We ran PET-MAD-S 1.6 (machine-learned potential) on Si₂Te₅ [C2/m] and found that its heat of formation is 0.1 eV atom⁻¹.
We ran PET-MAD-S 1.6 (machine-learned potential) on CuNa₄Br₅ [R3m] and found that its heat of formation is -1.5 eV atom⁻¹.
We ran r²SCAN+rVV10 on ZrTi3Se6Te2 [P3m1] and found that its V/N is 24 Å³ per atom.
We ran SevenNet-0 (machine-learned potential) on ordered Mg₀.₅Cd₀.₅Se [P4̄m2] and found that its C44 is 22.45 GPa, its Poisson's ratio (Voigt–Reuss–Hill average) is 0.342, its longitudinal acoustic velocity (polycrystalline average) is 3.912 km/s, its transverse sound velocity vt of the polycrystalline aggregate is 1.919 km/s and its Debye characteristic temperature from elastic data is 210.3 K.
When Cu₃BrI₂ [Imm2] is calculated with HSE06, the theoretical band gap is 2.5 eV.
We ran r²SCAN+rVV10 on C22H24O4 [P-1] (remark: doubtful: the cell isn't fully relaxed) and found that its V/N is 9 Å³ per atom.
We ran HSE06 on Sn₂ScLiO₆ [R3] and found that its V/N is 11 Å³ per atom.
When PbZrMg₂O₆ [R3] (biaxially strained by +3% in the (0001) plane, cell otherwise fixed) is calculated with r²SCAN, the strain energy is 23.36 meV atom⁻¹ and the average in-plane normal stress (+ tensile, − compressive) is 10.36 GPa.
We ran SCAN+rVV10 on FeRbCl₃ [Pm3̄m] and found that its net spin moment is 0.0 Bohr magnetons per atom.
When ordered Ag₂Te₀.₅Se₂.₅ [I4/m] is calculated with HSE06 (remark: doubtful: it includes the strain energy of another functional's geometry), the heat of formation is 0.0 eV atom⁻¹.
When CoAu4Cu3 [P3m1] is calculated with PBEsol, the heat of formation is 0.1 eV atom⁻¹.
We ran r²SCANh on CuGa2SbS2 [I-4m2] (on the lattice of CuGa2AsS2) and found that its theoretical band gap is 0.5 eV.
We ran HSE06 on RhCs₂F₆ [P3̄m1] and found that its theoretical band gap is 2.3 eV.
We ran r²SCAN on Co₂B [I4/mcm] (biaxially strained by -1.2% in the (001) plane) and found that its density of states N(E) averaged over approximately EF ± 0.2 eV is 0.437 states/eV per atom, its near-EF spin polarization is -41.59 % and its maximum spin magnetic moment on a single atom is 1.419 Bohr magnetons. In experiments on unstrained Co2B (tetragonal CuAl2-type, I4/mcm), the ordered moment is 0.8 μB (for Co).
We ran HSE06 on CsBH2F2 [P-4m2] (Pmm2 order with 67% unlike pairs) and found that its density is 2.788 g/cc, its mean nearest-neighbour (NN) spacing is 1.615 Å, its cell length a is 5.374 Å and its length of lattice vector c is 7.577 Å.
When ScBiAg₂Se₄ [Amm2] is calculated with HSE06, the onset of the high-absorption region (α ≥ 10/μm) is 2.283 eV, the reflectance at 589 nm is 33.44 %, the n at 589 nm is 3.724, the 589 nm extinction coefficient is 0.256, the n at 193 nm is 1.565 and the 193 nm extinction coefficient is 1.671.
We ran RPA@r²SCAN on beta-CuRbC₂ and found that its heat of formation is 0.2 eV atom⁻¹.
We ran MACE-MPA-0 (machine-learned potential) on Cu₃Co₂Ta₃ [P6̄2m] and found that its V/N is 14 Å³ per atom.
We ran HSE06 on a sheet of Ge2SeTe (remark: doubtful) and found that its electron affinity (EA) is 3.3 eV.
When InB₃N₂As₂ [Pmm2] is calculated with PET-MAD-S 1.6+D3(BJ) (machine-learned potential), the lowest zone-center optical phonon frequency (negative if imaginary) is -431.0 1/cm.
When C₁₈H₈N₄O₂ [C2/m] (under an applied pressure of 2 GPa) is calculated with rVV10, the mh* (harmonic average over directions) is 1.695 m₀.
We ran PET-OMat-S (machine-learned potential) on Ga₂B₅As₂Sb₅ [R3m] and found that its heat of formation is 0.3 eV atom⁻¹.
When TiZr₄C₄ [I4/m] is calculated with PET-OMat-S (machine-learned potential) (remark: without LO-TO splitting), the highest Γ-point phonon frequency is 637 1/cm.
When PdGeSe₄ [P2/m] (biaxially strained by +1% in the (100) plane) is calculated with r²SCAN+rVV10, the density of states N(E) averaged over approximately EF ± 0.2 eV is 0.155 states/eV per atom.